DFT results

[PBEsol] ordered Sc0.5In0.5N (space group Pmm2, orthorhombic), (001)-plane biaxial strain: +1.5%: strain energy = 6.414 meV atom⁻¹, avg. in-plane stress (+ = tension) = 5.870 GPa
[GFN1-xTB (tight binding)] AlB3N4 (space group P-4m2, tetragonal), (110)-plane biaxial strain: -3%: mean atomic volume = 6.9 Å³ per atom
[MACE-MPA-0 (machine-learned potential)] Mg2CdZnO4 (space group P3m1, trigonal), strained +4.5% in shear between [1-100] and [0001]: lowest zone-center optical phonon frequency (negative if imaginary) = 51.46 cm^-1
[PBE] Sc2InGaS6 (space group R3, rhombohedral) (remark: doubtful): orientationally averaged effective hole mass (harmonic average) = 0.820 m0
[PBEsol+D3(BJ)] fluorite-type lutetium dihydride, (001)-plane biaxial strain: -1%: mean atomic volume = 9.7 Å³ per atom [measured: unstrained LuH2 (Fm-3m): volume = 10.62 Å³/atom (diffraction)]
[rev-vdW-DF2] MgSn3O4 (space group P4mm, tetragonal): mean atomic volume = 17.9 Å³ per atom
[r²SCAN] monoclinic tungsten diphosphide, strained +1.5% in shear between [010] and [001]: average nearest-neighbor distance = 2.385 angstrom, shortest P nearest-neighbour distance = 2.189 angstrom, longest center-to-vertex distance in the P coordination polyhedron = 2.753 angstrom
[optB88-vdW] Ge4S5TeSe2 (space group Cm, monoclinic): mean atomic volume = 22.4 Å³ per atom
[PBEsol] delafossite AgTaN2 (space group R-3m), +0.5% biaxial strain in the (11-20) plane: orientationally averaged effective hole mass (harmonic average) = 0.330 m0
[r²SCAN] ScNbO4 (space group Cmmm), +2.25% shear strain between [001] and [100]: calculated lowest direct band-gap energy E_dir = 2.559 eV [measured: unstrained ScNbO4 (monoclinic wolframite-type, P2/c): band gap = 4.8 eV (powder, UV-vis diffuse reflectance)]
[PET-OMAD-S (machine-learned potential)] Cu2HgBr4 (space group I-42m, tetragonal): single-crystal elastic constant C44 = 7.48 GPa, VRH Poisson's ratio = 0.339, longitudinal wave velocity of the polycrystalline aggregate = 2.097 km s⁻¹, transverse sound velocity vt of the polycrystalline aggregate = 1.036 km s⁻¹, Debye temperature derived from elastic moduli = 116.0 K
[PBE+D2] 1T-NbTe2 (space group P-3m1): average DOS within approximately ±0.2 eV of the Fermi level = 0.681 states/eV per atom, Fermi-surface average of vF = 4.325 10⁵ m/s
[PET-MAD-S 1.6 (machine-learned potential)] ordered Si1.5Ge0.5C (space group P3m1, trigonal): arithmetic mean of the Voigt and Reuss shear moduli = 80.56 GPa, polycrystalline Young's modulus (Hill) = 204.6 GPa, single-crystal elastic constant C11 = 238.8 GPa, single-crystal elastic constant C12 = 60.58 GPa, single-crystal elastic constant C13 = 113.3 GPa, single-crystal elastic constant C33 = 313.4 GPa
[PBEsol] Ca2Cr2O5 (space group Pbam, orthorhombic) (remark: not the ground state): E_form = -2.37 eV/atom
[GLLB-SC] ScCu2InO4 (space group C2/m): electron effective mass m* = 0.51 m0
[PBE] Li2PbIn (space group P4/mmm, tetragonal), P4/mmm site ordering, fraction of unlike pairs = 67%: mean atomic volume = 21.3 Å³ per atom